First-principles data

[GGA-PBEsol] TaAl (No. 123): volume = 16.4 Å³ per atom
[rVV10] GeBi3SbS7 (P3m1): volume = 25.5 Å³ per atom
[GGA-PBE] wurtzite GaAs (P63mc), +3% biaxial strain in the (0001) plane: volume = 24.9 Å³ per atom [expt.: unstrained GaAs (F-43m): volume = 22.59 Å³/atom (diffraction)]
[optB88-vdW] Hf2ZrTiSe8 (P-3m1), -1.2% biaxial strain in the (0001) plane: volume = 24.7 Å³ per atom
[GGA-PBEsol] LaFeO₃ (lanthanum ferrite) (No. 221), at 3 GPa: volume = 10.9 Å³ per atom [expt.: LaFeO3 (Pnma) at ambient pressure: volume = 12.11 Å³/atom (diffraction)]
[SevenNet-0 (machine-learned potential)] InGa2N3 (Cm): volume = 13.1 Å³ per atom
[CHGNet 0.3.0 (machine-learned potential)] pyrite-type SnO2 (Pa-3), -2% biaxial strain in the (111) plane: volume = 11.3 Å³ per atom [expt.: unstrained SnO2 (P42/mnm): volume = 11.92 Å³/atom (diffraction)]
[r²SCAN] InBiF₄ (No. 65): volume = 21.4 Å³ per atom
[GFN1-xTB (tight binding)] WS₃ (tungsten trisulfide) (No. 191), at 4 GPa: volume = 26.4 Å³ per atom
[PBE+D3(BJ)] ordered InSe₀.₅S₀.₅ (No. 164), +1% biaxial strain in the (0001) plane: volume = 28.0 Å³ per atom
[rev-vdW-DF2] Li₂MgTl (No. 225): volume = 19.2 Å³ per atom [expt.: volume = 19.68 Å³/atom (diffraction)]
[GGA-PBEsol] YCd2InO5 (P63/mmc): volume = 15.1 Å³ per atom
[r²SCAN] MoP (molybdenum phosphide) (No. 187), +1% biaxial strain in the (10-10) plane: volume = 14.6 Å³ per atom [expt.: unstrained MoP (P-6m2): volume = 14.35 Å³/atom (diffraction)]
[SevenNet-l3i5 (machine-learned potential)] Nb2S5 (I4/mmm) (remark: doubtful: it relaxed to a cell whose proportions differ from the given one's by over 8%): volume = 35.4 Å³ per atom
[PET-MAD-S 1.6 (machine-learned potential)] InScAl2O6 (P21/c), +1% biaxial strain in the (001) plane: volume = 11.0 Å³ per atom
[LDA] B1 sodium chloride, +1% uniaxial strain along [001]: volume = 20.9 Å³ per atom [expt.: unstrained NaCl (Fm-3m): volume = 21.99 Å³/atom (293 K, diffraction)]
[GGA-PBE] Ti₃Rh₃Co₂ (No. 55): volume = 13.7 Å³ per atom
[LDA] Cs₃CoBr₅ (No. 140), +1% biaxial strain in the (001) plane: volume = 35.3 Å³ per atom [expt.: unstrained Cs3CoBr5 (I4/mcm): volume = 37.39 Å³/atom (diffraction)]
[PET-MAD-S 1.6 (machine-learned potential)] PbGe (No. 164): volume = 29.0 Å³ per atom
[GGA-PBE] InGa₂P₂As (No. 44), +1.2% uniaxial strain along [100]: volume = 23.9 Å³ per atom
[GGA-PBEsol] Na₂GeO₃ (sodium germanate) (No. 36): volume = 13.9 Å³ per atom [expt.: volume = 13.83 Å³/atom (diffraction)]
[GGA-PBEsol] Sc₂InN₃ (No. 12), C2/m order with 50% unlike pairs: volume = 11.7 Å³ per atom
[PET-OMat-S (machine-learned potential)] ScAlSb₂ (No. 160): volume = 33.1 Å³ per atom
[PET-OMAD-S (machine-learned potential)] ordered MgS₀.₅Te₀.₅ (No. 123): volume = 21.8 Å³ per atom
[GGA-PBE] Zr₂TaNb₂N₅ (No. 44): volume = 11.3 Å³ per atom
[PBE+D3(BJ)] In₃GaTeSe₃ (No. 156), +1.2% biaxial strain in the (0001) plane: volume = 29.9 Å³ per atom
[GGA-PBE] Fe₃Sn (No. 221): volume = 13.8 Å³ per atom [expt.: Fe3Sn (P63/mmc): volume = 13.98 Å³/atom (diffraction)]
[SevenNet-0 (machine-learned potential)] CoF₃ (cobalt trifluoride) (No. 167) (remark: doubtful): volume = 14.2 Å³ per atom [expt.: volume = 12.09 Å³/atom (diffraction)]
[GGA-PBEsol] Mg₂ZrTiO₆ (No. 225): volume = 12.2 Å³ per atom
[PET-OMAD-S+D3(BJ) (machine-learned potential)] CdI2-type hafnium disulfide, -1.5% biaxial strain in the (0001) plane: volume = 19.8 Å³ per atom
[GGA-PBEsol] TiCrN₂ (No. 166): volume = 8.9 Å³ per atom
[LDA] CsCl-type ruthenium aluminide, at 6 GPa: volume = 12.6 Å³ per atom [expt.: RuAl (Pm-3m) at ambient pressure: volume = 13.39 Å³/atom (diffraction)]